According to optB86b-vdW+SOC, CaCu3O4 in No. 65 has a net moment of 0.04 μB per atom. At the GGA-PBEsol level, Ta2Nb2TiN5 in No. 187 shows a volume of 10.4 Å³ per atom. According to PET-OMat-S (machine-learned potential), Fe2In in P-3m1 (on the lattice of Fe2Al) has an elastic constant C44 of 86.60 GPa, a Poisson's ratio (Hill average) of 0.383, a longitudinal speed of sound in a polycrystal of 6.364 km/s, a transverse speed of sound in a polycrystal of 2.771 km/s and an elastic Debye temperature of 403.8 K. At the WC level, Ba3Ge4 in No. 71 (under 6 GPa pressure) shows a theoretical band gap of 0.00 eV. According to MACE-MPA-0 (machine-learned potential), SrCuO2 in No. 65 has a volume of 14.6 Å³ per atom. At the r²SCAN+D3(BJ) level, HgTcF6 in No. 12 ([001]–[010] shear strain: +3.38%) shows an energy relative to the unstrained cell of -0.252 meV/atom and a shear stress of -0.051 GPa. At the WC level, MnRu2Al3 in P4/mmm shows a density of states within about 0.2 eV of the Fermi level of 0.620 states/eV per atom, a spin polarisation near the Fermi level of -23.21 %, a largest spin moment on one atom of 2.315 μB, a magnetocrystalline anisotropy (positive for an easy axis) of -0.057 meV/atom, a magnetocrystalline anisotropy per volume (positive for an easy axis) of -0.686 MJ/m³ and an orbital moment of the most magnetic element of 0.058 μB. According to TM, Zr3InN2 in P63/mmc (at 12 GPa) has a density of states within about 0.4 eV of the Fermi level of 0.466 states/eV per atom. At the LDA level, Ag3SO4F in No. 215 ((001)-plane biaxial strain: -2.4%) shows a volume of 12.8 Å³ per atom. At the HSE06 level, MnAg3 in No. 221 (remark: not the ground state) shows a density of states within about 0.2 eV of the Fermi level of 0.280 states/eV per atom, a spin polarisation near the Fermi level of -18.06 % and a largest spin moment on one atom of 4.510 μB. According to LDA, 2H-SiC has a volume of 10.1 Å³ per atom. As measured, it has a volume of 10.34 Å³/atom (diffraction). According to GGA-PBEsol, Co4Ni in Immm (+2% biaxial strain in the (100) plane) (remark: doubtful) has an energy relative to the unstrained cell of 11.30 meV/atom. At the LDA (VWN) level, Mn3Al2Sn in No. 65 shows a net moment of 1.11 μB per atom. According to GGA-PBEsol, CaAgSb in No. 187 has a volume of 24.9 Å³ per atom. As measured, CaAgSb (Pnma) has a volume of 24.75 Å³/atom (diffraction). At the GGA-PBEsol level, SrPbHf2O6 in No. 44 shows an onset of strong absorption (10 per μm) of 3.956 eV, a reflectance at 589 nm of 17.95 %, a refractive index at 589 nm of 2.470, an extinction coefficient at 589 nm of 0.000, a refractive index at 193 nm of 2.256 and an extinction coefficient at 193 nm of 1.877. At the r²SCAN level, Zr2TiRh3 in Immm shows a lattice constant a of 3.185 Å, a lattice constant b of 4.343 Å, a lattice constant c of 14.75 Å, a density of 8.773 g/cm³, a mean distance to the nearest neighbour of 2.658 Å and a shortest distance from Ti to its first shell of neighbours of 2.593 Å. According to GGA-PBEsol, MnP-type IrSi in No. 62 (ε_[010] = +1.5%, uniaxial) has a volume of 14.1 Å³ per atom. As measured, unstrained IrSi (Pnma) has a volume of 13.99 Å³/atom (diffraction). At the r²SCAN-L level, CdBe2S2Se in No. 160 shows a theoretical band gap of 1.25 eV. At the HSE06 level, B2 PdAl in No. 221 (ε_[111] = -0.5%, uniaxial) shows a volume of 14.2 Å³ per atom. According to GGA-PBEsol, Nb2RhCu3Al2 in P3m1 has an energy of formation of -0.25 eV per atom. At the MACE-MPA-0 (machine-learned potential) level, VWZr2C4 in R-3m (remark: without LO-TO splitting) shows a top optical phonon of 654 cm⁻¹. According to rVV10, ordered Ge2Si2H3Cl5 in No. 2 has an energy of formation of -0.65 eV per atom. According to TASK, OsP4 in No. 20 has a hole mass (harmonic mean over directions) of 0.344 m_e. At the GGA-PBEsol level, Ni2CuIn5 in Imm2 (at 12 GPa) shows a density of states within about 0.2 eV of the Fermi level of 0.370 states/eV per atom. According to GGA-PBEsol, UAu2Sn in No. 166 (ε_[1-100] = +1.5%, uniaxial) has a lattice constant c of 11.97 Å, a density of 14.86 g/cm³, a mean distance to the nearest neighbour of 2.985 Å, a shortest distance from Au to its first shell of neighbours of 2.978 Å, a longest distance from Au to its first shell of neighbours of 3.040 Å and a mean transverse strain of -0.615 %. According to HSE06, Cd3Zn3S2Se4 in Pm (+1.6% biaxial strain in the (001) plane) has a theoretical smallest direct gap of 1.778 eV. At the LDA+SOC level, CeGa in No. 63 shows a density of states within about 0.2 eV of the Fermi level of 4.173 states/eV per atom, a largest spin moment on one atom of 0.553 μB and a largest orbital moment on one atom, in size of 0.405 μB. At the HSE06 level, epsilon-Ti2N shows a volume of 12.1 Å³ per atom. Measurements on it find a volume of 12.37 Å³/atom (diffraction). According to r²SCAN, ordered Pd4Se0.5S0.5 in No. 81 (ε_[100] = +0.8%, uniaxial) has a volume of 15.4 Å³ per atom. At the GGA-PBEsol level, Fe7Pt2Co5 in No. 123 (under 6 GPa pressure) shows a net moment of 1.99 μB per atom. According to vdW-DF-cx, C32H30O8S2 in P-1 (at 0.5 GPa) has a hole mass (harmonic mean over directions) of 5.385 m_e. At the r²SCAN+D3(BJ) level, ScHTeSe in Cmc21 shows a volume of 23.7 Å³ per atom.